beta-K2Te2: theory against experiment

### Volume
| source | value | notes |
|---|---|---|
| expt. | 42.70 Å³/atom | diffraction |
| r²SCAN+rVV10 | 40.6 Å³/atom | calculated |